crystal; symmetry; case; method; remark; result; measured
MgZnTe2; R3m; (11-20) surface, 11.0 Å film; PW91; -; computed lowest direct band-gap energy E_dir 1.978 eV; -
Y2CH2; P-3m1, trigonal; -; PET-OMAD-S (machine-learned potential); -; average volume per atom 13.5 Å³/atom; volume 13.88 Å³/atom (diffraction)
BiSnCuAu(11-20); P3m1, trigonal; 6.7 Å slab; PBE; -; electron work function 4.44 eV; -
SnAg2BaSe4(001); I222, orthorhombic; 8.6 Å slab; PBEsol; -; electron affinity 4.33 eV; -
Ta3Ge5Si; C2, monoclinic; Hf atom occupying a Ta lattice site (Hf_{Ta}) (next to 7 Ge and 3 Si), substituted fraction x = 1/9; MACE-MPA-0 (machine-learned potential); -; substitution energy -0.43 eV; -
Cd2MgTe3(11-20); P3m1, trigonal; 4.7 Å slab; LDA; -; valence band maximum below the vacuum level 5.81 eV; -
SnSSe; -; sheet; r2SCAN; doubtful; valence band maximum below the vacuum level 6.41 eV; -
Al2TaNbTe8; -; sheet; PBE; -; N(E) within ~0.4 eV of E_F 0.386 states/eV per atom; -
Zr6CN5; P2/m, monoclinic; P atom occupying a N lattice site (P_{N}) (site 3 of 3), substituted fraction x = 1/10; PBEsol; -; substitution energy 3.09 eV; -
chalcopyrite GaAgSe2; -; Mn atom occupying an Ag lattice site (Mn_{Ag}), substituted fraction x = 1/8; MACE-MPA-0 (machine-learned potential); -; substitution energy -0.22 eV; -
TiGe2O6(001); C2, monoclinic; 11.6 Å slab; LAK; -; computed band gap 4.21 eV; -
AlTaO4; C2/m; (001) surface, 6.2 Å film; WC; -; electron affinity 2.62 eV; -
D0a AlCu3(100); -; 8.5 Å slab; PBE; -; N(E) within ~0.2 eV of E_F 0.398 states/eV per atom; -
Co3Mo(111); Pm-3m, cubic; 4.1 Å slab; PBEsol; -; surface energy 2.75 J/m^2; -
Ga2Al3As5; Imm2; (100) surface, 8.1 Å film; PBE; -; "mean nearest-neighbour distance 2.462 Å; film thickness measured between the outermost atomic centers 6.628 Å; separation of the closest pair of atoms 2.446 Å"; -
CdYRbAs2(010); Cmc21, orthorhombic; 22.5 Å slab; PBE+rVV10L; -; electron affinity 3.21 eV; -